DFT results

We ran PBEsol on GaAl<sub>3</sub>As<sub>4</sub> (space group #8) and found that its Voigt–Reuss–Hill shear modulus is 38.93 GPa, its Hill Young's modulus E<sub>H</sub> is 98.83 GPa, its Hill-averaged Poisson ratio is 0.269, its Vickers hardness (empirical model) is 5.878 GPa and its longitudinal sound velocity v<sub>l</sub> (polycrystalline) is 5.494 km/s. When C15 TaV<sub>2</sub> (-3% uniaxial strain along [110], other dimensions held) is calculated with HSE06, the lowest zone-center optical phonon frequency (negative if imaginary) is 123.8 cm^-1. When Hf<sub>8</sub>Rh<sub>2</sub>AgAu (space group #139) (-3% biaxial strain in the (110) plane) is calculated with PBEsol, the mean atomic volume is 19 Å³ per atom. We ran r2SCAN on TiOsCoGa (space group #216) and found that its density of states N(E) averaged over approximately E<sub>F</sub> ± 0.2 eV is 0.200 states/eV per atom and its mean Fermi speed is 1.850 10⁵ m/s. When TiAlCu<sub>2</sub> (space group #129) is calculated with HSE06, the formation energy from the elements is -0.2 eV atom⁻¹. When TiAl3-type NbGa<sub>3</sub> (-0.8% uniaxial strain along [001]) is calculated with HSE06, the lowest zone-center optical phonon frequency (negative if imaginary) is 100.1 cm^-1. We ran PET-OMAD-S+D3(BJ) (machine-learned potential) on SrRuCdH<sub>6</sub> (space group #8) (remark: without LO-TO splitting) and found that its top zone-centre optical mode is 1880 cm^-1. When Ga<sub>2</sub>AlB<sub>2</sub>N<sub>5</sub> (space group #44) (at 2 GPa) is calculated with SCAN, the calculated energy band gap is 3.4 eV. We ran PBEsol on CoPt<sub>2</sub>Sn (space group #123) (remark: not the ground state) and found that its formation energy from the elements is -0.2 eV atom⁻¹. When V<sub>3</sub>W<sub>2</sub> (space group #166) is calculated with HSE06, the K<sub>0</sub> is 252 GPa. When CaPt<sub>3</sub>B<sub>2</sub> (space group #191) is calculated with SCAN, the density of states N(E) averaged over approximately E<sub>F</sub> ± 0.2 eV is 0.249 states/eV per atom. We ran SevenNet-0 (machine-learned potential) on Sb<sub>2</sub>Se<sub>3</sub> (space group #43) (remark: doubtful: it relaxed to a cell whose proportions differ from the given one's by over 8%) and found that its mean atomic volume is 31 Å³ per atom. Experimentally, Sb2Se3 (Pnma) has a volume of 26.92 Å³/atom (diffraction). We ran SevenNet-0+D3(BJ) (machine-learned potential) on SrCaI4 (space group P2/m) (-1% biaxial strain in the (100) plane) and found that its strain-induced change in total energy is 0.705 meV/atom and its direction-averaged in-plane stress σ<sub>ip</sub> (positive for tension) is -0.266 GPa. When NiPdAg<sub>4</sub> (space group #47) (on the lattice of PtPdAg4) is calculated with HSE06, the calculated energy band gap is 0.0 eV. When TaNb<sub>3</sub>BiN<sub>3</sub> (space group #8) is calculated with PET-OMAD-S (machine-learned potential), the lowest zone-center optical phonon frequency (negative if imaginary) is 54.61 cm^-1. When SnTe (space group P42/mmc) is calculated with HSE06, the density of states N(E) averaged over approximately E<sub>F</sub> ± 0.2 eV is 0.432 states/eV per atom. When KZrF5 (space group Immm) (-1.5% biaxial strain in the (001) plane, other dimensions held) is calculated with SG4, the strain-induced change in total energy is 4.050 meV/atom and the direction-averaged in-plane stress σ<sub>ip</sub> (positive for tension) is -1.663 GPa. When MnRuPtAl (space group #216) is calculated with r2SCAN, the total magnetic moment per atom is 1.0 μB per atom. When MnTiF<sub>6</sub> (space group #225) (-2% uniaxial strain along [111]) is calculated with MS-B86bl, the mean atomic volume is 16 Å³ per atom. When MgBe<sub>4</sub>SSe<sub>4</sub> (space group #119) is calculated with PET-MAD-S 1.6 (machine-learned potential), the single-crystal elastic constant C44 is 46.42 GPa, the Hill-averaged Poisson ratio is 0.253, the longitudinal sound velocity v<sub>l</sub> (polycrystalline) is 5.875 km/s, the isotropic aggregate V<sub>S</sub> is 3.377 km/s and the θ<sub>D</sub>^el is 424.7 K. When CaHfAu<sub>2</sub> (space group #123) is calculated with r2SCAN+rVV10, the density of states N(E) averaged over approximately E<sub>F</sub> ± 0.2 eV is 0.657 states/eV per atom and the mean Fermi speed is 4.455 10⁵ m/s. We ran r2SCAN on MgZn<sub>2</sub>S<sub>3</sub> (space group #119) (+1.5% shear strain between [001] and [110]) and found that its ⟨d<sub>NN</sub>⟩ is 2.355 Å, its shortest S–neighbor distance in the first coordination shell is 2.340 Å and its maximum distance from S to its first-shell neighbors is 2.430 Å. We ran HSE12+SOC on BaSrLu<sub>2</sub>Se<sub>6</sub> (space group #8) (on the lattice of BaSrSc2Se6) and found that its calculated energy band gap is 3.0 eV. We ran HSE06 on TaTiRu<sub>6</sub> (space group #123) and found that its density of states N(E) averaged over approximately E<sub>F</sub> ± 0.2 eV is 0.912 states/eV per atom. We ran rev-vdW-DF2 on BaSr<sub>3</sub>Te<sub>4</sub> (space group #123) and found that its m<sub>h</sub>* (harmonic average over directions) is 0.280 m_0, its Voigt–Reuss–Hill shear modulus is 22.56 GPa, its Hill Young's modulus E<sub>H</sub> is 55.92 GPa, its single-crystal elastic constant C11 is 63.94 GPa and its single-crystal elastic constant C12 is 33.19 GPa. We ran r2SCAN+D3(BJ) on Hf<sub>2</sub>SnSSe<sub>5</sub> (space group #8) (+2% uniaxial strain along [010]) (remark: without LO-TO splitting) and found that its top zone-centre optical mode is 290 cm^-1. We ran PBEsol on HfZrAsP (space group P63mc) and found that its single-crystal elastic constant C33 is 247.1 GPa, its single-crystal elastic constant C44 is 134.8 GPa, its Hill-averaged Poisson ratio is 0.255, its longitudinal sound velocity v<sub>l</sub> (polycrystalline) is 5.503 km/s, its isotropic aggregate V<sub>S</sub> is 3.155 km/s and its θ<sub>D</sub>^el is 394.1 K. When Ba3SrTa2O9 (space group P-3m1) is calculated with r2SCAN, the mean atomic volume is 16 Å³ per atom. Experimentally, Ba3SrTa2O9 (P63/mmc) has a volume of 16.34 Å³/atom (diffraction). When orthorhombic NiGe (space group #62) is calculated with r2SCAN (remark: without LO-TO splitting), the top zone-centre optical mode is 279 cm^-1. We ran PBEsol on Ca<sub>2</sub>GaAl (space group #63) and found that its θ<sub>D</sub>^el is 359.8 K. We ran rVV10 on Nb<sub>2</sub>CSe<sub>2</sub> (space group #12) and found that its mean atomic volume is 18 Å³ per atom. We ran r2SCAN on full-Heusler MnCo<sub>2</sub>Al and found that its lattice parameter along the a axis is 5.661 Å, its ρ is 7.314 g/cm3, its ⟨d<sub>NN</sub>⟩ is 2.451 Å, its shortest Al–neighbor distance in the first coordination shell is 2.451 Å and its maximum distance from Al to its first-shell neighbors is 2.451 Å. As measured, MnCo2Al (Fm-3m) has a = 5.749 Å.